Computed values

| crystal | space group | system | theory | remark | result | observed |
|---|---|---|---|---|---|---|
| Mg2Si | Fm-3m | -3% uniaxial strain along [001] | DFT-PBEsol | - | shear modulus (Hill average) 45.38 GPa; Young's modulus (Hill average) 109.0 GPa; energy relative to the unstrained cell 6.975 meV/atom; uniaxial stress, positive in tension -3.396 GPa; Poisson's ratio (Hill average) 0.201; longitudinal speed of sound in a polycrystal 7.676 km/s | unstrained Mg2Si (Fm-3m): shear modulus 47.6 GPa (Voigt average from measured stiffnesses), Poisson's ratio 0.18; unstrained Mg2Si (antifluorite, Fm-3m): Young's modulus 120 GPa |
| tetragonal Ti2CN | P4/mmm, no. 123 | - | DFT-PBEsol | without LO-TO splitting | highest zone-center phonon frequency 613 cm⁻¹ | - |
| RhCuAl2 | P4/mmm | - | DFT-PBE | - | volume 14 Å³ per atom | - |
| rhombohedral BeZnSeTe | R3m, no. 160 | ε_[0001] = +1%, uniaxial | HSE06@PBE | - | computed band gap 2.3 eV | - |
| RuS2 | P42/mnm | - | r2SCAN+D3(BJ) | - | density of states within about 0.2 eV of the Fermi level 0.346 states/eV per atom | - |
| rhombohedral carbon | R-3m, no. 166 | at 4 gigapascals | rev-vdW-DF2 | - | change in volume -7.136 % | - |
| tetragonal Ti2Ag | I4/mmm, no. 139 | - | DFT-PBEsol | - | resistivity times mean free path, ρλ (in the basal plane) 14.41 10⁻¹⁶ Ω m²; resistivity times mean free path, ρλ (along c) 10.03 10⁻¹⁶ Ω m² | - |
| hexagonal lanthanum scandate | P-6m2, no. 187 | - | vdW-DF-C09 | without LO-TO splitting | highest zone-center phonon frequency 647 cm⁻¹ | - |
| AlB2-type MgB2 | P6/mmm | -1.5% uniaxial strain along [11-20] | LDA (VWN) | - | density of states within about 0.2 eV of the Fermi level 0.230 states/eV per atom; mean Fermi velocity 8.471 10⁵ m/s | - |
| nitratine (sodium nitrate) | R-3c, no. 167 | at 7.5 gigapascals | DFT (LDA) | - | mean electron effective mass 2.82 electron masses | - |
| hexagonal HfTaCu2 | P-6m2, no. 187 | using the TiTaCu2 cell parameters | vdW-DF-cx | - | computed band gap 0.0 eV | - |
| alpha-KHF2 | I4/mcm | - | DFT-PBEsol | - | shear modulus (Hill average) 15.03 GPa; Young's modulus (Hill average) 38.47 GPa; elastic constant C11 52.36 GPa; elastic constant C12 25.19 GPa; elastic constant C13 15.06 GPa; elastic constant C33 48.63 GPa | - |
| trigonal ScInAlN3 | P3m1, no. 156 | ε_[0001] = +2%, uniaxial | GW (G0W0@PBEsol) | - | computed smallest direct gap 3.392 eV | - |
| trigonal HfSiC2 | P3m1, no. 156 | at 4 gigapascals | HSE06@PBE | - | computed smallest direct gap 2.088 eV | - |
| tetragonal dimolybdenum nitride | P4_2/mnm, no. 136 | - | DFT-PBE | - | density of states within about 0.2 eV of the Fermi level 0.721 states/eV per atom | - |
| Cu3Au-type LiAu3 | - | - | DFT-PBEsol | - | volume 16 Å³ per atom | volume 15.68 Å³/atom (diffraction) |
| CaC2-type barium peroxide | - | - | PET-OMAD-S (machine-learned potential) | - | bulk modulus 76 GPa | bulk modulus 105 GPa |
| zinc blende beryllium selenide | F-43m, no. 216 | - | DFT-PBEsol | - | mean lattice thermal conductivity at 300 K 110.7 W/(m K); mean lattice thermal conductivity at 300 K with a single isotope of each element 271.9 W/(m K) | - |
| hexagonal InGaO3 | P6_3/mmc, no. 194 | ε_[0001] = -0.8%, uniaxial | SCAN | - | computed smallest direct gap 2.342 eV | unstrained InGaO3 (β-Ga2O3 type, C2/m): band gap 3.3 eV (approximate) |
| tetragonal SnSiO4 | I-4, no. 82 | - | HSE06@PBE | - | computed band gap 5.1 eV | - |
| rock-salt ZnO | Fm-3m | - | DFT-PBE | - | computed band gap 0.7 eV | ZnO (wurtzite, P63mc): band gap 3.37 eV |
| luzonite Ga3AlAs4 | P-43m | - | GLLB-SC | - | mean electron effective mass 0.07 electron masses | - |
| trigonal AgCuIn3 | P3m1, no. 156 | - | SevenNet-l3i5 (machine-learned potential) | - | formation energy 0.0 eV per atom | - |
| KCuTe | P4/nmm | - | r2SCAN+D3(BJ) | - | formation energy -0.6 eV per atom | - |
| LaSnPb2 | P4/mmm | - | DFT (LDA) | - | formation energy -0.6 eV per atom | - |
| cubic indium(III) phosphide | F-43m, no. 216 | - | revPBE | - | volume 27 Å³ per atom | volume 25.03 Å³/atom (diffraction) |
| B1 barium selenide | - | ε_[111] = -3%, uniaxial | WC | - | computed band gap 1.8 eV | unstrained BaSe (Fm-3m): band gap 3.58 eV |
| trigonal Hf2TiC3 | P-3m1, no. 164 | - | SevenNet-0 (machine-learned potential) | - | lowest optical phonon at the zone centre (negative if imaginary) 104.3 cm⁻¹ | - |
| zinc blende silicon carbide | - | ε_[110] = -1%, uniaxial | revPBE+D3(BJ) | - | hole mass (harmonic mean over directions) 0.508 m_e; energy relative to the unstrained cell 1.548 meV/atom; uniaxial stress, positive in tension -4.837 GPa | unstrained SiC (3C, F-43m): hole mass 0.45 m_e |
| rhombohedral HfNbSi2 | R-3m, no. 166 | - | DFT-r2SCAN | - | lowest optical phonon at the zone centre (negative if imaginary) 136.7 cm⁻¹ | - |
| tetragonal Zr3NbN4 | P4/mmm, no. 123 | - | DFT-r2SCAN | - | density 7.475 g/cm³; mean distance to the nearest neighbour 2.245 Å; lattice constant a 3.211 Å; lattice constant c 9.105 Å; mean distance from the Zr site to its 6 nearest neighbours 2.273 Å | - |
| zinc blende aluminium phosphide | - | (001) biaxial strain, ε = -0.5% | DFT-HSE06 | - | computed smallest direct gap 4.226 eV | unstrained AlP (F-43m): smallest direct gap 3.6 eV (298 K) |